r2SCAN+rVV10 run on SnIrTeSe₆ in P-1 finished: magnetic moment = 0.00 μB per atom
r2SCAN run on TaFe2AlC2 in P63/mmc finished: formation energy = -0.09 eV per atom
r2SCAN, harmonic run on Cs26Al2P6Te7 in P-3 finished: lowest optical phonon at Γ (negative if imaginary) by r2SCAN = -11 cm⁻¹, highest phonon at Γ without the LO shift by r2SCAN = 410 cm⁻¹, most imaginary phonon (negative, or 0 if there is none) by r2SCAN = -11 cm⁻¹, top of the phonon spectrum by r2SCAN = 419 cm⁻¹
r2SCAN+U run on Cu₂FeRh₃O₇ in P-1 finished: calculated band gap = 1.27 eV
r2SCAN run on Mo₅As₄ in I4/m finished: density = 8.49 g/cm³, cohesive energy = 4.72 eV/atom, states at Fermi level = 0.408 per eV per atom
PBEsol run on NbCo₃P₂ in Pmmn (remark: the magnetic order is undecided) finished: magnetic moment = 0.18 μB per atom
r2SCAN run on Co2Rh in P63/mmc finished: bulk modulus = 233 GPa
r2SCAN+U+rVV10 run on VSeF₂ in P1 (remark: the magnetic order is undecided) finished: largest atomic moment = 1.97 μB, magnetisation = 0.35 T, size of the spin polarisation at Fermi level = 99 %, lead of parallel spins over the best other order = 0.0 meV per magnetic atom
r2SCAN run on MnSc₂S₄ in Imma finished: volume = 21.7 Å³ per atom; vs lab value: MnSc2S4 (Fd-3m): volume 21.30 Å³/atom (diffraction)
derived from DFT (r2SCAN) run on CsRbSc6In6(NO2)2F40 in Pm finished: band gap of the r2SCAN run from which G0W0 starts = 3.31 eV
r2SCAN+rVV10 run on Cu₄WSe₅ in P-1 finished: volume = 20.9 Å³ per atom
r2SCAN run on Sr₇Sc₆TiO₁₈ in R-3 finished: bulk modulus = 121 GPa
r2SCAN+DMFT at 600 K with a fixed double counting run on MgScV₂MoN₅ in P6₃mc, double counting: fixed, bands: r2scan, kelvin: 600 finished: magnetic ions' share of the states at the poorer edge of the gap by DMFT, taken as 0 if there is no gap or a wide band sets it = 0.00 %
r2SCAN+rVV10 run on GeTeSe4 in R-3m finished: volume = 27.3 Å³ per atom
HSE06 run on SrTcO3 in Cmc21 finished: calculated band gap = 2.85 eV
r2SCAN run on Ba₃Nb₁₆O₂₃ in Cmmm finished: magnetic moment = 0.00 μB per atom